According to r²SCAN, TlCa2LuO5 in C2/m has a density of 7.22 g/cm³, an energy above competing phases of 30 meV/atom and a cohesive energy of 5.46 eV/atom.

According to r²SCAN, Ba2Mn2PdSb4 in P4mm has a largest atomic moment of 4.21 μB, a magnetisation of 0.00 T, a size of the spin polarisation at Fermi level of 0.0 % and a lead of parallel spins over the best other order of -234.4 meV per magnetic atom.

According to r²SCAN+U, Ce2ThBr10 in I4/mmm, #139 (remark: the magnetic order is undecided) has a largest atomic moment of 1.00 μB, a magnetisation of 0.05 T and a lead of parallel spins over the best other order of 0.0 meV per magnetic atom.

At the r²SCAN level, Mg2Ni5B4 in Fmmm, #69 shows a shear modulus of 79 GPa and a Young's modulus of 205 GPa.

At the GGA-PBE level, Ag2Sr9As2S7 in R-3m shows a formation energy of -1.74 eV per atom.

At the r²SCAN level, LiBaBi in P4/nmm, #129 shows a calculated band gap of 0.53 eV.

According to HSE, MgFeO2(OH) in P-3m1, #164 has a band gap by HSE06 of 3.28 eV.

According to the Hubbard-I limit (on PBEsol, with multiplets scaled to measurement), EuLuO2(OH)2 in P2_1/m, #11 has a valence of the lanthanide in the Hubbard-I limit of 3 and a charge-transfer energy from the filled bands to the 4f shell of 3.5 eV.

According to r²SCAN+rVV10, Si2H3O(OH)Cl2 in P1 has a formation energy of -1.18 eV per atom.

At the GGA-PBE level, BaFeO2F in C222_1, #20 shows a density of 4.82 g/cm³, an energy above competing phases of 47 meV/atom and a cohesive energy of 5.25 eV/atom.

According to HSE, Na3MoO3F3 in R3 has a calculated band gap of 5.59 eV.

At the r²SCAN level, K2LiGaF6 in Fm-3m, #225 shows a net magnetic moment of 0.00 μB per atom.